- Mg3BN3 (space group P63/mmc), +3% uniaxial strain along [1-100], other dimensions held: DFT-r2SCAN total (electronic + ionic) dielectric constant 9.1
- Ga5N2PAs2 (space group Cm): PET-OMat-S (machine-learned potential) G_H 53.67 GPa, E_VRH 133.7 GPa, Poisson's ratio (Hill) 0.245, H_V (empirical estimate) 8.104 GPa, polycrystalline longitudinal sound velocity 5.513 km s⁻¹, transverse sound velocity v_t of the polycrystalline aggregate 3.202 km s⁻¹
- Rh2 Ru7 (space group P-31m): DFT-HSE06 (remark: without LO-TO splitting) highest-frequency Γ mode without LO–TO splitting 245 1/cm
- C2 Ge6 Si7 Sn1 (space group Imm2): TPSS (remark: doubtful: it includes the strain energy of another functional's geometry) formation enthalpy 0.35 eV atom⁻¹
- In1 O4 Ta1 (space group Cmmm): RS-DDH calculated direct band gap 4.580 eV
- Fe6ZnSi (space group P4/mmm): DFT-PBEsol elastic modulus C13 195.0 GPa, elastic modulus C33 253.4 GPa, elastic modulus C44 160.2 GPa, largest local spin magnetic moment μ_spin 2.490 μ_B, Poisson's ratio (Hill) 0.331, polycrystalline longitudinal sound velocity 6.178 km s⁻¹
- Ga5N4P (space group Imm2): DFT-r2SCAN (remark: without LO-TO splitting) highest-frequency Γ mode without LO–TO splitting 669 1/cm
- ordered In0.2Al0.8N (space group R-3m): vdW-DF (remark: doubtful: it includes the strain energy of another functional's geometry) formation enthalpy -0.97 eV atom⁻¹
- Cl2 Hf1 I4 Rb2 (space group C2/m): DFT-PBEsol (remark: doubtful) hole conductivity effective mass (directional harmonic mean) 1.166 mₑ
- Au1 Nb1 Pd1 (space group Cmme): DFT-HSE06 average volume per atom 16.6 A^3/atom
- CrSn4 (space group Im-3m): MACE-MPA-0 (machine-learned potential) formation enthalpy 0.15 eV atom⁻¹
- Hf1 Mg1 Ni4 (space group F-43m): vdW-DF-C09 DOS within ~0.2 eV of E_F 0.687 states/eV per atom
- Co1 Mn4 Pd1 V6 (space group I4/mmm): MS-B86bl (remark: doubtful: it includes the strain energy of another functional's geometry) formation enthalpy -0.20 eV atom⁻¹
- Br2 Er1 H1 (space group P63/mmc): rev-vdW-DF2+U+SOC calculated bandgap energy 1.27 eV
- NbTi2C2 (space group R-3m): DFT-r2SCAN DOS within ~0.2 eV of E_F 0.750 states/eV per atom, directionally averaged bare plasma frequency 3.456 eV, bare in-plane plasma frequency ω_p,ab 3.274 eV, bare c-axis plasma frequency ω_p,c 3.793 eV, direction-averaged ρλ 11.66 10⁻¹⁶ Ω m², (ρλ)_ab 12.02 10⁻¹⁶ Ω m²
- FeB-type TiSi (space group Pnma): r2SCAN-L formation enthalpy -0.71 eV atom⁻¹ [measured: formation enthalpy = -39.2 kcal/mol (298 K)]
- ordered In0.25Ga0.75As (space group P3m1): DFT-r2SCAN average volume per atom 24.2 A^3/atom
- Ca2MnO2Cl2 (space group I4/mmm): PBEsol+SOC net spin moment 0.60 μB per atom
- Ba1 Bi1 F1 Mg1 (space group P4/nmm), (001) plane strained biaxially by -2%: DFT-r2SCAN lowest ω_opt(Γ) (< 0 if imaginary) 60.45 1/cm, mean clamped-ion dielectric constant 7.071, long-wavelength index of refraction (isotropic average) 2.659
- ordered W2Si0.25Ge0.75 (space group P422): DFT-r2SCAN D_calc 15.79 g/cm^3, mean nearest-neighbour distance 2.541 Å, a 6.024 Å, cell length c 4.974 Å, average nearest-neighbor distance at the 5-coordinate W site 2.604 Å
- Cr1 F5 Li2 O1 (space group Cm), in the unit cell of Li2MoOF5: AM05 net spin moment 0.11 μB per atom
- MgRh2Zn (space group Fm-3m), on the lattice of MgRh2Si: WC DOS within ~0.2 eV of E_F 0.743 states/eV per atom, average v_F 4.944 10⁵ m/s
- L12 YPd3 (space group Pm-3m): DFT (LDA) average volume per atom 16.2 A^3/atom [measured: volume = 16.83 Å³/atom (diffraction)]
- As1 Ge1 Te2 Ti2 (space group P-4m2): r2SCAN+D3(BJ) DOS within ~0.2 eV of E_F 0.341 states/eV per atom